Within MS2, CdTe [P63/mmc] (remark: doubtful: it includes the strain energy of another functional's geometry) is found to have a relative energy vs. the wurtzite polymorph of 151.1 meV atom⁻¹.
Within GGA-PBE, orthorhombic nickel monosilicide [Pnma, orthorhombic] (-2% uniaxial strain along [001]) is found to have an average DOS within approximately ±0.2 eV of the Fermi level of 0.265 states/eV per atom, a strain energy per atom of 2.192 meV atom⁻¹ and a σ_uniaxial (tensile > 0) of -2.875 GPa.
MgNb2O6 [P-421m] (+2.25% uniaxial strain along [110], other dimensions held) was studied in HSE06@PBE, where its calculated minimum direct band gap equals 4.513 eV. When unstrained MgNb2O6 (Pbcn) is measured, the optical gap is 4.2 eV (single crystal, 15 K, optical absorption edge).
Within optB88-vdW, ordered Ge0.25Si0.75 [P2/m, monoclinic] is found to have a formation enthalpy of 0.02 eV per atom.